cubic Fe2TiGa (Fm-3m, no. 225), (110) surface
functional: r2SCAN
work function: 4.35 eV

orthorhombic Gd2RuO5 (Pnma, no. 62)
functional: r2SCAN
calculated least direct gap: 0.68 eV

orthorhombic Sc4Ni2In3Si (Pmc2_1, no. 26)
functional: r2SCAN
density: 5.81 g/cm³
energy above competing phases: 77 meV/atom
cohesive energy: 4.32 eV/atom
states at Fermi level: 0.59 per eV per atom

orthorhombic Al3OF7 (Cmcm, no. 63)
functional: r2SCAN
density: 3.50 g/cm³
energy above competing phases: 103 meV/atom
cohesive energy: 5.48 eV/atom

MgAu (I41/amd)
functional: r2SCAN
net moment: 0.00 μB/atom

La2MgCo4 (Cmmm)
functional: r2SCAN
energy of formation: 0.16 eV/atom

orthorhombic LiTaNb2N4 (Pbcn, no. 60)
functional: r2SCAN
net moment: 0.00 μB/atom

Ba2CuCoN2 (Fmmm)
functional: r2SCAN
energy of formation: -0.49 eV/atom

orthorhombic MgV3Si2O8 (Cmcm, no. 63)
functional: r2SCAN+U
shear modulus: 111 GPa
Young's modulus: 282 GPa

tetragonal LaV2Cu2 (I4/mmm, no. 139)
functional: r2SCAN
net moment: 0.00 μB/atom

Li2SiO3 (Cmc21), (100) surface
functional: r2SCAN
surface energy: 0.69 J/m2

monoclinic In3O4 (P2_1/c, no. 14)
functional: r2SCAN
energy of formation: -1.71 eV/atom

monoclinic SrLaFeMoO6 (P2_1/m, no. 11)
functional: r2SCAN+U
calculated band gap: 0.67 eV

Cu3SiTe (I4/mmm)
functional: r2SCAN+rVV10
volume: 16.7 Å³/atom

YInN2 (Pmn21)
functional: r2SCAN
density: 6.34 g/cm³
energy above competing phases: 31 meV/atom
cohesive energy: 5.02 eV/atom
states at Fermi level: 0.01 per eV per atom

antiperovskite Ce3AlN (Pm-3m)
functional: r2SCAN
energy of formation: -0.88 eV/atom

rhombohedral Ca5CdNiSe7 (R3m, no. 160)
functional: r2SCAN
gain of a spin spiral over the lowest collinear order: 1.5 meV per magnetic atom
twist of the spin spiral: 238 ° per nm
period of the spin spiral: 15 Å
angle from collinear of the spiral's nearest spins that turn: 83 °

triclinic MgSc2SiSe6 (P-1, no. 2)
functional: r2SCAN+rVV10
energy of formation: -1.43 eV/atom

YPdAs (Pnma)
functional: r2SCAN+rVV10
net moment: 0.00 μB/atom

rhombohedral Zn2N (R-3m, no. 166)
functional: r2SCAN
states at Fermi level: 0.062 per eV per atom

PtTi2Te4 (P3)
functional: r2SCAN+rVV10
density: 6.89 g/cm³
cohesive energy: 4.45 eV/atom
states at Fermi level: 0.277 per eV per atom

orthorhombic NbVO4F2 (Pna2_1, no. 33)
functional: r2SCAN+rVV10
volume: 12.7 Å³/atom

hexagonal BaAuAs (P6_3/mmc, no. 194), (10-12) surface
functional: r2SCAN
surface energy: 0.60 J/m2

HfWO5 (P21/c)
functional: r2SCAN+rVV10
volume: 12.1 Å³/atom

monoclinic CuIn2GeO6 (C2/c, no. 15)
functional: r2SCAN
net moment: 0.00 μB/atom

hexagonal SbO2 (P-6m2, no. 187)
functional: r2SCAN
volume: 16.3 Å³/atom
experimental value: SbO2 (Pna21): volume 12.90 Å³/atom (diffraction)

triclinic MgZnNiPtS4 (P1, no. 1)
functional: r2SCAN+rVV10
energy of formation: -0.74 eV/atom

tetragonal Ni3Pd4Zn (P4/mmm, no. 123)
functional: PBEsol
net moment: 0.34 μB/atom

orthorhombic NbMnP (Pnma, no. 62), j: 0.38, double counting: fixed, bands: r2scan, kelvin: 600
functional: r2SCAN+DMFT at 600 K with J = 0.38 eV and a fixed double counting, paramagnetic
paramagnet's gap by DMFT: 0.0 eV
paramagnet's largest lasting local moment along one axis by DMFT: 0.58 μB
largest instantaneous local moment along one axis by DMFT: 1.81 μB

Tl3FeI5 (Ibam)
functional: r2SCAN+U+rVV10
net moment: 0.00 μB/atom

cubic Lu2Ge2O7
functional: r2SCAN
volume: 10.8 Å³/atom
experimental value: Lu2Ge2O7 (P41212): volume 12.43 Å³/atom (diffraction)

CuHfVO5 (Pnma)
functional: r2SCAN
net moment: 0.00 μB/atom